crystal; symmetry; case; experiment; method; remark; result
Co2NiIr2Al5; P1, #1; P1 configuration; -; r²SCAN; doubtful: the cells may be in different spin or electronic states, so their differences needn't come from the stated change; configurational energy (Cm ordering taken as zero) 17.08 meV/atom
Cs4Mg2Cd2Sb3As; Fmm2; at 1.5 GPa; -; TASK; -; directionally averaged hole effective mass (harmonic mean) 0.483 m_0
NbSi5C6; P-4m2, #115; -; -; PBEsol; -; "density of states N(E) averaged over approximately EF ± 0.4 eV 0.231 states/eV per atom; Voigt–Reuss–Hill shear modulus 116.1 GPa; Hill-averaged Young's modulus 295.0 GPa; elastic stiffness constant C11 445.1 GPa; elastic stiffness constant C12 41.78 GPa; elastic stiffness constant C13 146.9 GPa"
NiGe; C2/m, #12; +1% equibiaxial strain in (001); unstrained NiGe (Pnma): volume = 13.40 Å³/atom (diffraction); MACE-MPA-0 (machine-learned potential); -; volume 13.8 A^3/atom
Co2Ni7; P-31m, #162; -; -; OFR2; -; "density of states N(E) averaged over approximately EF ± 0.2 eV 1.137 states/eV per atom; spin polarization around the Fermi energy -72.77 %; highest spin magnetic moment among all atomic sites 1.734 μ_B"
SbInF6; R-3, #148; -0.75% equibiaxial strain in (0001); -; r²SCAN; -; "E(ε) − E(0) 0.425 meV/atom; average in-plane stress (σxx + σyy)/2 (tensile > 0) -0.083 GPa"
CuZnHgBSe4; I-4, #82; -; -; HSE06; -; effective mass of electrons 0.13 m_0
MnRh7; Fm-3m, #225; -; -; HSE06; -; calculated bandgap 0.00 eV
L12 Pt3In; Pm-3m; +1.6% uniaxial strain along [110]; unstrained Pt3In (yixunite, Pm-3m): density = 18.33 g/cm³ (given as specific gravity); r²SCAN; -; "ρ_calc 17.83 g cm⁻³; average nearest-neighbor distance 2.834 angstrom; minimum distance from Pt to its nearest neighbors 2.834 angstrom; distance from Pt to its farthest first-shell neighbor 2.887 angstrom; strain averaged over the two transverse directions -0.560 %"
Ga5InN6; Pmm2; -; -; r²SCAN; -; "ρ_calc 6.280 g cm⁻³; average nearest-neighbor distance 1.965 angstrom; lattice parameter a 3.236 angstrom; cell length b 9.760 angstrom; lattice parameter c 4.584 angstrom; average In-site bond length (4 nearest neighbors) 2.130 angstrom"
Mn3Co2PtIr2; Fmm2; on the lattice of Mn3Co2PtNi2; -; PBEsol; -; "density of states N(E) averaged over approximately EF ± 0.4 eV 1.080 states/eV per atom; highest spin magnetic moment among all atomic sites 2.023 μ_B"
BaMg2Si2O7; C2/c, #15; +4.5% equibiaxial strain in (001); -; DSH; -; calculated bandgap 8.37 eV
Ba3SrMn2O6; C2, #5; -; -; MACE-MPA-0 (machine-learned potential); -; min. optical phonon freq. at Γ (imag. as negative) -33.42 1/cm
CsSbN2; Fd-3m, #227; 4 GPa; -; HSE06; -; "lattice parameter a 8.760 angstrom; ρ_calc 5.585 g cm⁻³; average nearest-neighbor distance 2.330 angstrom; minimum distance from N to its nearest neighbors 1.897 angstrom; distance from N to its farthest first-shell neighbor 1.897 angstrom; volume strain εV -3.577 %"
La2Co2NiPt; Imm2, #44; -; -; r²SCAN; -; "ρ_calc 8.807 g cm⁻³; average nearest-neighbor distance 2.581 angstrom"
AgScInAl; Pmmm, #47; +1.5% [010] uniaxial strain; -; HSE06; -; "density of states N(E) averaged over approximately EF ± 0.2 eV 0.408 states/eV per atom; average band velocity magnitude at EF 8.216 10⁵ m/s"